## InLi (Fd-3m)
r2SCAN meta-GGA results
volume: 19.9 Å³ per atom
observed: volume = 19.53 Å³/atom (diffraction)

## CaO3Pt (Cmcm)
PBE0 results
isotropic shear modulus: 83.2 GPa
isotropic Young's modulus: 215 GPa
isotropic Poisson's ratio: 0.291
elastic constant C11: 394 GPa
elastic constant C12: 97.7 GPa
elastic constant C13: 63.8 GPa

## spinel LiTi2O4 (Fd-3m)
vdW-DF3-opt2 results
lattice constant a: 8.378 Å
observed: a = 8.405 Å (spinel, powder X-ray diffraction)

## bcc Fe
OFR2 results
net magnetic moment: 2.14 μB per atom
observed: saturation moment per atom = 2.2 μB (bulk)

## chalcopyrite CuGaS2
r2SCAN0 results
static dielectric constant: 8.2
observed: static permittivity = 7.6

## Nb5Si3 (I4/mcm)
BEEF-vdW results
lattice constant a: 6.599 Å
lattice constant c: 11.920 Å
observed: a = 9.998, c = 5.067 Å (β, tetragonal)

## CoLi3MnNiO6 (C2)
r2SCAN+D4 results
remark: in its own antiferromagnetic order
net magnetic moment: 0.00 μB per atom

## Na (Im-3m)
optB86b-vdW results
bulk modulus: 8 GPa
observed: bulk modulus = 6.3 GPa (299 K, direct isothermal compression)

## Re2C (P63/mmc)
PBE0 results
isotropic shear modulus: 305 GPa
isotropic Young's modulus: 747 GPa
isotropic Poisson's ratio: 0.225
elastic constant C11: 814 GPa
elastic constant C12: 252 GPa
elastic constant C13: 222 GPa

## GaLiO2 (Pna21)
vdW-DF-cx results
formation energy: -2.09 eV per atom

## Ag2O2Pd (Immm), geometry: r2SCAN
LC-ωPBE results
theoretical least direct gap: 7.16 eV

## Nd2Te3 (Pnma)
BLYP results
formation energy: -1.48 eV per atom
observed: Nd2Te3 (phase not stated): formation enthalpy = -190 kcal/mol (298 K)